Computed values

Calculations on a (100) film of ZrNb2C2 (about 10 Å thick (on the ordered crystal's own axes), with B for the outermost C) with HISS yield a calculated Eg of 0.00 eV. Calculations on PdCa2O3 (space group Immm) with DFT-HSE06 yield a calculated Eg of 1.98 eV. Calculations on a Ni2Ru5(11-20) slab (space group R-3m) (5.3 Å film) with HSE03 yield a calculated Eg of 0.00 eV. Calculations on PdNb2S6 (space group C2/m) with HSE06+D3(BJ) yield a calculated Eg of 0.00 eV. Calculations on Ni2Hf3Ge4 (space group C2/m) with TM yield a calculated Eg of 0.00 eV. With DFT (LDA), we obtain for GaInN2 (space group Pmc21) a calculated Eg of 0.63 eV. When In0.5Ga0.5N (alloy, wurtzite, P63mc) is measured, the band gap is 1.75 eV (film, 295 K, optical absorption). Calculations on GaInLaCa (space group F-43m) with DFT-HSE06 yield a calculated Eg of 0.00 eV. With DFT-HSE06, we obtain for a PtHf6P2(10-10) slab (space group P-62m) (19.0 Å film) a calculated Eg of 0.00 eV. Calculations on a (110) surface slab of PbPtHf (about 11 Å thick, with Ge for the outermost Pb) with DFT-HSE06 yield a calculated Eg of 0.00 eV. Calculations on a RuBa3N3(0001) slab (space group P63/m) (10.9 Å film) with MS1 (remark: doubtful: the gap is so narrow that the bands may be crossed or inverted) yield a calculated Eg of 0.06 eV. With PBEsol+D3, we obtain for HgCd3Zn2S4Se2 (space group P1) a calculated Eg of 0.62 eV. With DFT-r2SCAN, we obtain for VMnRbBr6 (space group P312) (remark: doubtful: the run may have ended in a false, metastable or unconverged electronic or spin state) a calculated Eg of 0.00 eV.